At the r2SCAN level, GeScBiTe₄ (I4̄m2) (+2% strain applied along the [001] axis) shows an energy relative to the unstrained structure of 3.939 meV per atom and a longitudinal stress in uniaxial tension (+) or compression (−) of 1.887 GPa.

In experiments on SiC (4H, P63mc), the band gap is 3.28 eV (p-type). According to r2SCAN+D3(BJ), 14H-SiC (P3m1) (-0.8% biaxial strain in the (0001) plane) has a calculated bandgap of 2.14 eV.

Experiment gives TiO2 (I41/amd) a band gap of 3.2 eV (anatase). According to HSEsol, TiO₂ (anatase) has a calculated bandgap of 3.55 eV.

Measurements on CaWO4 (I41/a) find a volume of 13.03 Å³/atom (diffraction). According to MACE-MPA-0 (machine-learned potential), scheelite-type CaWO₄ has a volume of 13.7 A^3/atom.

According to PBEsol, Ta₅TiC₆ (Cmmm) (+1.5% strain applied along the [100] axis) has a volume of 10.9 A^3/atom.

At the GFN1-xTB (tight binding) level, B₆N₅P (P6̄2m) (under an applied pressure of 4.5 GPa) shows a volume of 8.7 A^3/atom.

At the PET-MAD-S 1.6 (machine-learned potential) level, Ta2NbWO8 (Imm2) (+1.6% biaxial strain in the (001) plane) shows an energy relative to the unstrained structure of 7.544 meV per atom and a mean in-plane stress σ_∥ (positive = tensile) of 6.567 GPa.

At the PBEsol level, ordered In₀.₅Al₀.₅Sb (P3m1) (+1.5% strain applied along the [112̄0] axis) (remark: without LO-TO splitting) shows a highest Γ-point phonon frequency of 303 cm^-1.

According to B3LYP, Al₃NP₂ (P3m1) (+3% biaxial (0001) strain at constant perpendicular cell length) has a calculated bandgap of 1.46 eV.

At the PBE level, CoNi₄Si₁₀ (R3̄m) (+0.75% strain applied along the [0001] axis) shows an a-axis length of 3.825 Å, a unit-cell parameter c of 47.26 Å, a mass per unit volume of 4.779 g/cm³, a mean nearest-neighbour (NN) spacing of 2.331 Å, a min. Ni–1NN distance of 2.337 Å and a maximum first-shell bond length around nickel of 2.405 Å.

At the PBEsol level, SnZrN₂ (Ima2) shows a mass per unit volume of 5.845 g/cm³, a mean nearest-neighbour (NN) spacing of 2.092 Å, an a-axis length of 6.004 Å, a b-axis lattice constant of 8.019 Å, a unit-cell parameter c of 5.616 Å and a mean bond length between the Zr site and its 4 nearest neighbours of 2.072 Å.

At the TPSS level, ordered Ta₀.₅Nb₀.₅N (P6̄) shows a N(E) within ~0.4 eV of E_F of 0.129 states/eV per atom.

At the PBE+U level, Na2V6O15 (Cm) shows a magnetic moment of 0.09 μ_B/atom.

In the lab, BaZrO3 (Pm-3m) shows a highest zone-centre phonon of 516 cm⁻¹ (cubic perovskite, single crystal, infrared reflectivity with Kramers-Kronig analysis). At the LDA level, cubic BaZrO₃ (remark: without LO-TO splitting) shows a highest Γ-point phonon frequency of 524 cm^-1.

At the PBEsol level, AgH₂N (I4̄) (under an applied pressure of 2 GPa) shows a N(E) within ~0.4 eV of E_F of 0.143 states/eV per atom.

At the MACE-MPA-0 (machine-learned potential) level, a sheet of Sb₆STe₈ (biaxial strain ε_∥ = +0.8%) shows an energy relative to the unstrained structure of 0.803 meV per atom and a mean in-plane 2D stress (positive = tensile) of 0.490 N/m.

At the MACE-MPA-0 (machine-learned potential) level, WMoO6 (P21/m) (+1.5% uniaxial strain along [001]) shows a volume of 14.7 A^3/atom.

According to PBEsol+D3(BJ), NaSb (F4̄3m) (remark: doubtful: it includes the strain energy of another functional's geometry) has an E − E(P21/c) of 1101 meV per atom.

According to PBE, NaSbSeTe (P3m1) (remark: doubtful: it relaxed to a cell whose proportions differ from the given one's by over 8%) has an electron effective mass of 0.24 m₀.

At the PBEsol level, ordered Sn₀.₅Ge₀.₅O₂ (Pmn2₁) (+3% strain applied along the [100] axis) shows an electron effective mass of 0.17 m₀.

According to PBE, IrCoNiAl₃ (P3m1) has a magnetic moment of 0.15 μ_B/atom.

According to revTPSS, ordered In₀.₅Ga₀.₂₅Al₀.₂₅P (I4̄) (biaxial ε_∥ = +2%, (100) plane) has a calculated minimum direct energy gap of 1.356 eV.

At the rev-vdW-DF2 level, MnNiP2S6 (C2) (-3.6% biaxial strain in the (001) plane) shows a maximum first-shell bond length around sulfur of 2.027 Å and a (001) out-of-plane strain of 1.596 %.

According to PBEsol, Ga₅AlN₆ (Cm) has a harmonic mean of the directional hole effective masses of 0.470 m₀.

According to r2SCAN, TiPtS₄ (P2/m) (remark: doubtful) has an electron effective mass of 0.44 m₀.

At the HSE06 level, zincblende Si₀.₅Ge₀.₅ shows a calculated minimum direct energy gap of 2.254 eV.

At the WC level, Ba2CaHf3O9 (Amm2) shows a calculated bandgap of 3.61 eV.

According to PET-OMAD-S (machine-learned potential), half-Heusler YNiBi (F-43m) (+3% biaxial strain in the (001) plane) has an energy relative to the unstrained structure of 22.28 meV per atom and a mean in-plane stress σ_∥ (positive = tensile) of 5.103 GPa.

At the vdW-DF level, LiCdH₂ (P4/mmm) shows a lowest q = 0 optical phonon frequency ν_opt (minus sign if imaginary) of -350.6 cm^-1.

According to LDA, LuAgPF (R3m) has a calculated minimum direct energy gap of 0.611 eV.

According to LDA, Fe6ZnSi (P2/m) has a magnetic moment of 1.65 μ_B/atom.

At the SCAN level, ZnSnSb2 (I-42d) (at 1 GPa) shows a volume of 30.6 A^3/atom.